When KCaCl3 [R3m] is calculated with hybrid DFT (HSE06), the calculated direct band gap is 6.40 eV, the density is 1.95 g cm⁻³ and the signed distance to the hull of all other phases (positive above) is 44 meV atom⁻¹. Measurements on KCaCl3 (chlorocalcite, Pnma) find a density of 2.155 g/cm³ (X-ray cell).

We ran DFT (r2SCAN) on witherite (BaCO3) [Pnma, no. 62] and found that its calculated direct band gap is 5.00 eV.

We ran HSE06+D3 on rhombohedral Cl1 Hf1 N1 [R-3m, no. 166] and found that its calculated direct band gap is 3.65 eV, its density is 7.66 g cm⁻³ and its signed distance to the hull of all other phases (positive above) is -141 meV atom⁻¹. In the lab, it shows a smallest direct gap of 4.0 eV (powder, optical spectroscopy).

When rhombohedral Bi2 Cl1 Te1 [R-3m, no. 166] is calculated with hybrid DFT (HSE06), the calculated direct band gap is 0.12 eV.

When orthorhombic Al1 O8 Pt2 Sb1 [Imm2, no. 44] is calculated with DFT (r2SCAN), the calculated direct band gap is 1.15 eV.

When monoclinic S4 Se2 Sn3 [C2/m, no. 12] is calculated with hybrid DFT (HSE06), the calculated direct band gap is 1.77 eV.

When monoclinic As2 Ba1 Hf1 O8 [C2/m, no. 12] is calculated with hybrid DFT (HSE06), the calculated direct band gap is 6.16 eV.

When cubic Ag1 As1 Mg1 [F-43m, no. 216] is calculated with hybrid DFT (HSE06), the calculated direct band gap is 0.20 eV.

We ran hybrid DFT (HSE06) on orthorhombic Ca1 Cl6 Pb2 [Immm, no. 71] and found that its calculated direct band gap is 4.74 eV.

When Cs2PtO [P-3m1] is calculated with hybrid DFT (HSE06), the calculated direct band gap is 1.54 eV, the density is 7.18 g cm⁻³ and the signed distance to the hull of all other phases (positive above) is 216 meV atom⁻¹.

We ran hybrid DFT (HSE06) on orthorhombic K1 Pd1 Rb1 Te2 [Pmmn, no. 59] and found that its calculated direct band gap is 1.99 eV.

We ran hybrid DFT (HSE06) on tetragonal Au1 F4 Li1 [I4/mcm, no. 140] and found that its calculated direct band gap is 3.95 eV.

When triclinic Br1 Sb1 Te3 Zn5 [P1, no. 1] is calculated with hybrid DFT (HSE06), the calculated direct band gap is 2.04 eV.

We ran hybrid DFT (HSE06) on monoclinic As1 Na1 S1 Se1 [Cc, no. 9] and found that its calculated direct band gap is 1.56 eV.

When InAlO3 [R-3] is calculated with hybrid DFT (HSE06), the calculated direct band gap is 4.54 eV.

We ran hybrid DFT (HSE06) on Ruddlesden-Popper Ba2SnO4 [I4/mmm] and found that its calculated direct band gap is 4.72 eV and its calculated energy gap including spin-orbit interaction is 4.37 eV.